## high-temperature BaGeO3
HSE06 hybrid DFT results
volume: 17.2 Å³ per atom

## monoclinic AlNb2Mo3 in P2/m
DFT (PBEsol) results
volume: 15.9 Å³ per atom

## orthorhombic ordered Zr0.25Ti0.75N in Pmmm
MACE-MPA-0 (machine-learned potential) results
volume: 10.3 Å³ per atom

## trigonal BeS in P-3m1
DFT-LDA results
volume: 15.0 Å³ per atom

## tetragonal Ba2FeO2F2 in I4/mmm
HSE03 results
volume: 17.3 Å³ per atom

## Ti2Sn in P63/mmc, at 8 GPa
HSE06 hybrid DFT results
volume: 17.0 Å³ per atom
experiment: Ti2Sn (P63/mmc) at ambient pressure: volume = 17.81 Å³/atom (diffraction)

## orthorhombic In2Au4SbBi in Fmmm
HSE06 hybrid DFT results
remark: doubtful: it relaxed to a cell whose proportions differ from the given one's by over 8%
volume: 23.7 Å³ per atom

## monoclinic Bi2GaO4F in C2/m
SevenNet-0 (machine-learned potential) results
volume: 13.5 Å³ per atom

## orthorhombic Ti5Ge in Cmmm
PET-OMAD-S (machine-learned potential) results
volume: 15.9 Å³ per atom

## PbO in I4/m
vdW-DF2 results
volume: 25.4 Å³ per atom
experiment: PbO (P4/nmm): volume = 19.67 Å³/atom (182 K, diffraction)

## monoclinic Sc6As2PSe3 in C2/m, [100] axis strained uniaxially by -1.2%
PET-OMat-S (machine-learned potential) results
volume: 20.1 Å³ per atom

## orthorhombic Ge in Cmmm
MACE-MPA-0 (machine-learned potential) results
volume: 19.6 Å³ per atom
experiment: Ge (Fd-3m): volume = 22.63 Å³/atom (298 K, diffraction)